Calculated properties

Within DFT (LDA), Cd4TeS3 (space group P-43m) is found to have an energy of mixing ΔE_mix (reference states: CdTe and CdS, both in space group F-43m) of 30.48 meV per atom. ordered In0.5Al0.5P (space group P-4m2) was studied in DFT-PBEsol, where its incompressibility equals 77 GPa. Within DFT-PBEsol, MoGe (space group P-6m2) is found to have an incompressibility of 196 GPa. dibarium nitride (Ba2N) (space group R-3m) was studied in MACE-MPA-0 (machine-learned potential), where its volume per atom equals 36 Å³ per atom. Measurements on it find a volume of 35.03 Å³/atom (293 K, diffraction). Al6WTi (space group P4/mmm) was studied in DFT-r2SCAN, where its incompressibility equals 136 GPa. Within Stillinger-Weber (force field), Zn2HgS3 (space group P3m1) is found to have a modulus of rigidity (Hill average) of 27.02 GPa, a VRH-averaged elastic modulus E of 73.36 GPa, an elastic stiffness constant C11 of 128.7 GPa, an elastic stiffness constant C12 of 66.12 GPa, an elastic stiffness constant C13 of 64.00 GPa and an elastic stiffness constant C33 of 126.5 GPa. ScMg (space group Pm-3m) (in the MgLa lattice) was studied in DFT-PBEsol, where its N(E) within ~0.2 eV of E_F equals 1.429 states/eV per atom, its mean Fermi speed equals 3.107 10⁵ m/s, its intraband plasma frequency ω_p (isotropic average) equals 3.787 eV and its mean ρ_0 × λ over crystal directions equals 11.75 10⁻¹⁶ Ω m². Within DFT-PBEsol, hexagonal rhenium diboride (under uniaxial strain of -0.5% in the [0001] direction) is found to have a ρ_ph(300 K) in the ab plane of 11.88 μΩ-cm, a c-axis electron-phonon resistivity at room temperature of 2.777 μΩ-cm, an electron-phonon mass enhancement parameter λ of 0.216 and an electron mean free path at room temperature of 18.58 nm.